DFT results

* SnSi3O6 [R-3]: rev-vdW-DF2 mean atomic volume 13.2 Å³ per atom
* C52H46O4 [P-1, #2], P = 3 GPa: PET-MAD-S 1.6+D3(BJ) (machine-learned potential) mean atomic volume 7.9 Å³ per atom; vs measured: C52H46O4 (P-1) at ambient pressure: volume = 9.51 Å³/atom (100 K, diffraction)
* Ni2Lu Laves phase [Fd-3m, #227]: PBEsol (remark: doubtful) mean atomic volume 14.1 Å³ per atom; vs measured: volume = 14.81 Å³/atom (diffraction)
* PdLi2Sr [Cmcm, #63]: HSE06 mean atomic volume 24.0 Å³ per atom
* Pd7Fe2 [Fmmm, #69], ferromagnetic (100) planes stacked antiferromagnetically: PBEsol mean atomic volume 14.0 Å³ per atom
* VTaS2Se2 [R3m, #160]: r²SCAN+D3(BJ) mean atomic volume 19.7 Å³ per atom
* Pd4Ba2As3Sb [P-4m2, #115]: r2SCAN mean atomic volume 22.0 Å³ per atom
* AlPt2Ti [P4/mmm, #123], -3% biaxial strain parallel to (001): PBEsol mean atomic volume 14.2 Å³ per atom
* Y2Pt3Pd3 [Pmmm], +3% biaxial strain in the (001) plane: rMS-RPBEl mean atomic volume 17.5 Å³ per atom
* Zr3PtPdNiSi3 [P-62m]: PBEsol mean atomic volume 16.0 Å³ per atom
* Pb2Cd6Se4Te3S [Fmm2]: r2SCAN mean atomic volume 33.2 Å³ per atom
* Ti2HfN3 [P21/m, #11]: mBEEF mean atomic volume 10.1 Å³ per atom
* Ag2BeSiS4 [P1, #1]: HSE06 mean atomic volume 19.3 Å³ per atom
* In3Se2S [P3m1, #156], P = 3 GPa: MACE-MPA-0+D3(BJ) (machine-learned potential) mean atomic volume 26.7 Å³ per atom
* Al3P2As [P3m1, #156], P = 1 GPa: GFN1-xTB (tight binding) mean atomic volume 21.2 Å³ per atom
* GaRhCr [P3m1, #156]: MACE-MPA-0 (machine-learned potential) mean atomic volume 13.9 Å³ per atom